First-principles data

crystal & symmetry & system & theory & remark & result & experimental value \\
\hline
Fe2AsI & R3m & - & MACE-MPA-0 (machine-learned potential) & without LO-TO splitting & ω_max(Γ) 249 cm^-1 & - \\
CrHfN & P4/nmm & +2% uniaxial deformation along [001] & r2SCAN+rVV10 & - & DOS within ~0.2 eV of EF 0.454 states/eV per atom; elastic strain energy 4.966 meV atom⁻¹; σ_uniaxial (tensile > 0) 7.226 GPa & - \\
C6H4S4 & P-1 & under an applied pressure of 0.5 GPa & HSE06+D3(BJ) & - & theoretical band gap 2.54 eV & - \\
Al3Cr4Hf & P4/mmm & keeping the TaCr4Al3 lattice & rVV10 & - & magnetization M 1.14 μ_B/atom & - \\
Hf4Mn2Fe3Co3 & R-3m & - & MACE-MPA-0 (machine-learned potential) & - & K0 170 GPa & - \\
Mg2Hg2SSe3 & R3m & - & PET-MAD-S 1.6 (machine-learned potential) & without LO-TO splitting & ω_max(Γ) 347 cm^-1 & - \\
ordered Ga0.625Al0.375Te0.375Se0.625 & P3m1 & [11-20], [1-100] shear strain component = +1.2% & HSE06+D3(BJ) & - & theoretical smallest direct gap 1.289 eV & - \\
TiCaN2 & Pmmn & - & DFT-r2SCAN & - & a-axis length 3.633 Å; cell length b 3.914 Å; length of lattice vector c 7.549 Å; density 3.588 g/cc; mean distance to the closest neighbouring atom 2.018 Å & a = 3.613 Å (293 K, diffraction, on the paper's own axes) \\
ordered Hg0.2Zn0.8Te & R3m & -1% uniaxial deformation along [0001] & DFT-r2SCAN & - & a-axis length 4.393 Å; length of lattice vector c 53.35 Å; density 6.145 g/cc; mean distance to the closest neighbouring atom 2.653 Å; shortest Te–neighbor distance in the first coordination shell 2.629 Å; maximum distance from Te to its first-shell neighbors 2.797 Å & - \\
Co3Ir3Mo2 & Pm & +0.5% uniaxial deformation along [100] & DFT-PBEsol & - & magnetization M 0.13 μ_B/atom & - \\
ScCuRbF6 & P312 & keeping the RbCuAlF6 lattice & DFT-PBEsol & doubtful: the average over energy may be far from the value at the Fermi level itself, and can even change the other way & DOS within ~0.2 eV of EF 0.612 states/eV per atom & - \\
Ba2IrPtIn4 & Amm2 & - & BLYP & doubtful: it includes the strain energy of another functional's geometry & formation energy from the elements -0.53 eV per atom & - \\
C19H14F6N2 & P-1 & under an applied pressure of 1.5 GPa & DFT (LDA) & - & hole effective mass mh* harmonically averaged over directions 2.837 m_e & - \\
Ni3Co & I4/mmm & keeping the PtNi3 lattice & DFT-HSE06 & doubtful: the cell isn't fully relaxed & DOS within ~0.2 eV of EF 0.339 states/eV per atom; spin polarisation of the electronic states near the Fermi level -38.98 %; highest spin moment of any atom 2.349 μB & unstrained Ni3Co (alloy, Fm-3m): ordered moment 1.9 μB (for Co, neutron diffuse scattering) \\
In2Co & Fddd & +0.75% uniaxial deformation along [001] & DFT-HSE06 & - & mean atomic volume 18.0 Å³/atom & unstrained In2Co (Fddd): volume 18.46 Å³/atom (diffraction) \\
VTaCu6Te8 & P-4m2 & +3% equibiaxial strain in (110) & DFT-r2SCAN & - & hole effective mass mh* harmonically averaged over directions 0.450 m_e; elastic strain energy 9.141 meV atom⁻¹; average in-plane normal stress (+ tensile, − compressive) 1.870 GPa & - \\
Na2ZnSnSSe3 & Cm & - & DFT-PBEsol & doubtful: the gap is so narrow that the bands may be inverted & hole effective mass mh* harmonically averaged over directions 0.880 m_e & - \\
MoTiHf4 & Amm2 & under an applied pressure of 8 GPa & DFT-HSE06 & - & DOS within ~0.2 eV of EF 0.739 states/eV per atom & - \\
MnSc2TeO8 & Cmmm & spin-polarized, FM & DFT-r2SCAN & - & mean atomic volume 11.3 Å³/atom & - \\
SrAuSn3 & I4mm & - & PET-OMat-S (machine-learned potential) & - & mean atomic volume 28.6 Å³/atom & - \\
Be2Cd3STe4 & Cm & [010], [100] shear strain component = +1.5% & DFT-HSE06 & doubtful & hole effective mass mh* harmonically averaged over directions 0.322 m_e & - \\
Fr4Mg2Se3O & Cm & - & DFT-r2SCAN & - & density 5.499 g/cc; mean distance to the closest neighbouring atom 2.719 Å; a-axis length 15.06 Å; cell length b 6.388 Å; length of lattice vector c 8.189 Å; conventional-cell β 113.8 ° & - \\
Ru2MnTi & P4/mmm & - & DFT-PBEsol & - & formation energy from the elements -0.34 eV per atom & - \\
Ni4Cu2InGa & I4/mmm & - & DFT-r2SCAN & - & DOS within ~0.2 eV of EF 0.315 states/eV per atom & - \\